Formula	Symmetry	Case	Method	Remark	Result	measured
AgInSi2O6	C2/c, monoclinic	-	HSE	-	computed band gap 3.7 eV	-
Sc3Ti2Ge3	P6_3/mcm, hexagonal	(0001) face	r²SCAN	-	work function 3.2 eV	-
NaBi3O3SICl	Pmma, orthorhombic	-	r2SCAN+rVV10	-	volume 22 Å³ per atom	-
CrMoO6	P2_1/m, monoclinic	-	r2SCAN+U+rVV10	-	density 4.24 g/cm³; energy above competing phases 105 meV/atom	-
In4Se3	Pnnm, orthorhombic	-	r2SCAN+rVV10	-	computed band gap 0.4 eV	band gap = 0.65 eV (approximate)
marcasite-type FeSe2	Pnnm	-	r2SCAN+rVV10	-	energy of formation -0.3 eV per atom	formation enthalpy = -108.7 kJ/mol (powder, 298.15 K, assessed thermochemical data)
otavite (CdCO3)	R-3c, rhombohedral	-	HSE	-	computed least direct gap 5.63 eV; computed band gap with spin-orbit coupling 4.75 eV	-
CsSeH	Pnna, orthorhombic	-	HSE	-	volume 30 Å³ per atom	-
Na6MgCd8Al8P16	P1, triclinic	-	an optimally tuned hybrid (PBE-based)	-	tuned share of exact exchange at short range 27.1 %; spread of the Wannier function that it's tuned on 3.16 Å²	-
ZrSnS3	R-3, rhombohedral	-	r2SCAN+rVV10	-	density 4.20 g/cm³; energy above competing phases 88 meV/atom; cohesive energy 4.93 eV/atom	ZrSnS3 (orthorhombic, Pnma): density = 4.302 g/cm³ (calculated from X-ray cell)
Nb2Pt6B	I4/mcm, tetragonal	-	r2SCAN+rVV10	-	density 16.64 g/cm³; cohesive energy 6.63 eV/atom; states at Fermi level 0.761 per eV per atom	-
NaGa(PO4)F	C2/c, monoclinic	-	r²SCAN	-	bulk modulus 108 GPa	-
K2Sn2O3	P42/nnm	(100) surface	r²SCAN	-	surface energy 0.5 J/m²	-
Ti2Re	P-3m1	(10-10) surface	r²SCAN	-	work function 3.3 eV	-
Zr2SnN	P6_3/mmc, hexagonal	-	r²SCAN	-	computed band gap 0.0 eV	-
SrSiO3	P2_12_12_1, orthorhombic	-	HSE	-	computed band gap 6.6 eV	-
Mo3GaSi5	P3221	-	r²SCAN	-	bulk modulus 212 GPa	-
CsLa3Ir3Si10	Cmcm, orthorhombic	-	r²SCAN	-	density 6.23 g/cm³; energy above competing phases 110 meV/atom; cohesive energy 5.43 eV/atom; states at Fermi level 0.28 per eV per atom	-
Na2SO4	Fddd, orthorhombic	-	r²SCAN	-	computed band gap 6.0 eV	-
La2IrO6	P2_1/c, monoclinic	(100) face	r²SCAN	-	surface energy 0.7 J/m²	-
LuMg2	P4/nmm, tetragonal	-	r²SCAN	the magnetic order is undecided	largest atomic moment 0.17 μB; magnetisation 0.05 T; size of the spin polarisation at Fermi level 26 %; lead of parallel spins over the best other order 2 meV per magnetic atom	-
Tl4Sr8InNb10ReO40	P4/m, tetragonal	-	r²SCAN	-	density 5.99 g/cm³; energy above competing phases 32 meV/atom; cohesive energy 6.07 eV/atom	-
TmRhSn	P-62m, hexagonal	-	r²SCAN	-	elongation of the equilibrium shape 1; flatness of the equilibrium shape 1.12; mean surface energy of the equilibrium shape 1.32 J/m²; formation energy of a 5 nm particle -0.769 eV per atom; sphericity of the equilibrium shape 0.95; share of the equilibrium shape on {0001} 0.0 %	-
SrCaTi2O6	R3, rhombohedral	ion: H, by: interstitial, directions: 3	r2SCAN (on a learned potential's structures, which DFT didn't relax again where its forces were small, with any size correction from that potential's own relaxations)	here with no correction for the supercell's size	migration barrier for interstitial H in all three directions 0.39 eV	-
Co4SiSb2	P6_3/mmc, hexagonal	-	r²SCAN	-	density 8.33 g/cm³; energy above competing phases 107 meV/atom; cohesive energy 4.18 eV/atom; states at Fermi level 0.42 per eV per atom	-
Nb2N3	Ia-3, cubic	(111) face	r²SCAN	-	surface energy 1.1 J/m²	-
Ga2O3	P6_1, hexagonal	-	r²SCAN	-	density 4.65 g/cm³; energy above competing phases 112 meV/atom; cohesive energy 4.82 eV/atom	Ga2O3 (C2/m): cohesive energy = 4.94 eV per atom (heats of formation); Ga2O3 (corundum, R-3c): density = 6.44 g/cm³ (calculated from unit cell)
Hf3SnN2	P-6m2, hexagonal	-	r²SCAN	-	net moment 0.0 μB per atom	-
Ca2Zn2As2S	R-3m, rhombohedral	-	HSE	-	computed least direct gap 1.76 eV	-
CuGa2O2(PO4)	C2/m, monoclinic	(021) face	r²SCAN	-	ionization potential 4.8 eV	-
DyPdCu4	F-43m, cubic	-	r²SCAN	-	bulk modulus 135 GPa	-
ThMnB2	Pnma, orthorhombic	-	r²SCAN	-	bulk modulus 101 GPa	-